Simulation summary

[PBE+D3(BJ)] ringwoodite (Mg₂SiO₄), +2% strain applied along the [001] axis: volume = 9.7 Å³ per atom; vs observed: unstrained Mg2SiO4 (Fd-3m): volume = 9.36 Å³/atom (diffraction)
[MACE-MPA-0 (machine-learned potential)] molybdenum chromium nitride (Mo₂CrN₃) in No. 148: formation energy = -0.41 eV per atom
[HSE03] barium lanthanum tantalum oxide (Ba₂LaTaO₆) in No. 148: theoretical smallest direct gap = 5.064 eV
[optB88-vdW] Se in No. 152: lowest optical phonon at the zone centre (negative if imaginary) = 115.9 cm⁻¹
[revPBE] intermetallic Li₂Ag₃ in No. 139: theoretical band gap = 0.00 eV
[optB88-vdW] MoW₃S₂Se₆ in No. 6, +3% strain applied along the [010] axis: volume = 21.0 Å³ per atom
[MACE-MPA-0 (machine-learned potential)] scandium aluminum nitride (Sc₅Al₂N₇) in No. 166 (remark: without LO-TO splitting): highest zone-center phonon = 684 cm⁻¹
[GGA-PBEsol] ruthenium cobalt nickel silicide (RuCoNiSi₆) in No. 156, +1.5% equibiaxial strain in (0001): density of states within about 0.2 eV of the Fermi level = 0.336 states/eV per atom
[LDA (VWN)] GaBNAs in P3m1: theoretical band gap = 0.00 eV
[PBE0@PBE] ZnSiN₂ in No. 160: theoretical smallest direct gap = 2.898 eV
[GGA-PBEsol] lead strontium titanium oxide (PbSrTi₂O₆) in No. 99, -1.5% strain applied along the [110] axis (remark: doubtful): hole mass (harmonic mean over directions) = 1.465 m_e
[MACE-MPA-0 (machine-learned potential)] TaSiC2 in P3m1: bulk modulus = 179 GPa
[HSE06@PBE] gallium aluminum arsenide (Ga₃AlAs₄) in No. 6, -2% equibiaxial strain in (001): theoretical band gap = 1.52 eV; vs observed: Ga0.75Al0.25As (alloy, F-43m): band gap = 1.81 eV (film, 300 K, direct, reflectivity)
[PET-OMAD-S (machine-learned potential)] lithium silver chloride (Li₄AgCl₅) in No. 166, -1% strain applied along the [112̄0] axis: volume = 17.0 Å³ per atom
[GGA-PBEsol] InAlNSb in P3m1 (remark: doubtful): mean Fermi velocity = 4.355 10⁵ m/s
[GGA-PBEsol] hafnium scandium nitride (Hf₃ScN₄) in No. 221: formation energy = -1.99 eV per atom